Calculated properties

CoGe2NiTi2 (Pmc2_1, #26) was studied in PET-OMat-S (machine-learned potential), where its ΔEf equals -0.64 eV per atom.

Within rev-vdW-DF2, In substituting for Sn (site 1 of 2) in Pb2Sn4S3Se3 (P2/m) (1 in 8) (remark: doubtful: it includes the strain energy of another functional's geometry) is found to have a substitution energy E_sub of 0.30 eV.

Within DFT (r2SCAN), CsCuBr3 (cesium copper tribromide) (I4/mmm, #139) is found to have a volume of 31.0 Å^3/atom. As measured, CsCuBr3 (C2221) has a volume of 30.98 Å³/atom (diffraction).

MgPtGa3 (I4mm) was studied in hybrid DFT (HSE06), where its DOS near EF (about ±0.2 eV) equals 0.286 states/eV per atom.

Within DFT (PBEsol), an AgAu2Pd3Sn6(1 0 0) slab (C2/m, #12) (6.6 Å thick film) is found to have a WF of 4.56 eV.

Within hybrid DFT (HSE06), a neutral tin-on-gold antisite defect (SnAu) in AuCu4Sn3 (Pmm2, #25) (relative to the pure elements, supercell of 32 atoms) (remark: doubtful: it includes the strain energy of another functional's geometry) is found to have an energy of formation of -0.62 eV.

Within DFT (r2SCAN), Ir6RhTi (Fm-3m, #225) is found to have a DOS near EF (about ±0.4 eV) of 0.801 states/eV per atom.

Within DFT (r2SCAN), aluminum replacing tin (AlSn) (4-fold site) in Mg2Sn2Sr (Cmme, #67) (1 of 12 replaced) (remark: doubtful: it includes the strain energy of another functional's geometry) is found to have a substitution energy E_sub of 0.52 eV.

S substituting for O (next to 4 Y) in Y6TaO12 (R-3) (8.33% S) was studied in TPSS, where its DOS near EF (about ±0.4 eV) equals 0.170 states/eV per atom.

Within PBEsol+D3(BJ), an As3CuGe2(0 1 0) slab (Cc, #9) (5.9 Å thick film) (remark: doubtful: it includes the strain energy of another functional's geometry) is found to have a specific surface energy of 1.10 J m-2.

A neutral Pt-on-Al antisite (next to 6 Al and 6 Cu) in PtCu3Al3 (R3m) (28-atom cell) was studied in DFT (r2SCAN), where its DOS near EF (about ±0.4 eV) equals 0.355 states/eV per atom.

GeNi3Sc2Sn (Pm, #6) was studied in DFT (r2SCAN), where its DOS near EF (about ±0.4 eV) equals 0.620 states/eV per atom and its energy of mixing ΔE_mix (reference states: Sc2Ni3Sn2 and Sc2Ni3Ge2, both in space group R3m) equals 12.97 meV atom⁻¹.

Within r²SCAN+rVV10, a sheet of Hf3SnSe8 (P2/m) (1 layer) is found to have a VBM depth below vacuum of 6.05 eV.

A neutral magnesium vacancy (VMg) (13-fold site) in Ag2CuMg4 (R-3m, #166) (relative to the pure elements, supercell of 28 atoms) was studied in hybrid DFT (HSE06) (remark: doubtful: it includes the strain energy of another functional's geometry), where its energy of formation equals 1.02 eV.

Within DFT (r2SCAN), the (110) surface of Zr2CoGe (P21/m) (9.0 Å film) is found to have a WF of 4.46 eV.

Within DFT (PBEsol), Al2CoFeMn2 (P4mm, #99) is found to have a volume of 11.4 Å^3/atom.

a B2 AlOs(1 1 0) slab (10.6 Å thick film) was studied in SevenNet-l3i5 (machine-learned potential), where its specific surface energy equals 2.30 J m-2.

Cd6Zn2SSe7 (P3m1) was studied in hybrid DFT (HSE06), where its calculated largest spacing between adjacent energy levels near the Fermi level equals 1.623 eV and its calculated HOMO-LUMO gap equals 1.623 eV.

Within hybrid DFT (HSE06), an Ir3Mn(1 1 1) slab (Pm-3m, #221) (4.4 Å thick film) is found to have a net magnetization of 0.83 μB/atom.

Within DFT (PBEsol), scandium replacing magnesium (ScMg) in As4Cu2Mg2Sr3 (P-3m1, #164) (1 of 8 replaced) is found to have a substitution energy E_sub of -0.17 eV.

Within hybrid DFT (HSE06), a double perovskite CaF6He2Zr(1 1 0) slab (12.1 Å thick film) is found to have a VBM depth below vacuum of 10.29 eV.

Within DFT-LDA, Mg4SnSb (P4/mmm) (remark: doubtful: it includes the strain energy of another functional's geometry) is found to have a ΔEf of -0.21 eV per atom.

Palladium replacing platinum (PdPt) in CaGa6Pt (P4/mmm, #123) (1 of 4 replaced) was studied in rev-vdW-DF2, where its DOS near EF (about ±0.4 eV) equals 0.293 states/eV per atom.

Within DFT-LDA, a neutral I-on-Na antisite (site 1 of 2) in RbNa4I5 (C2/m) (30-atom cell, from the pure elements) (remark: doubtful: it includes the strain energy of another functional's geometry) is found to have an energy of formation of 2.51 eV.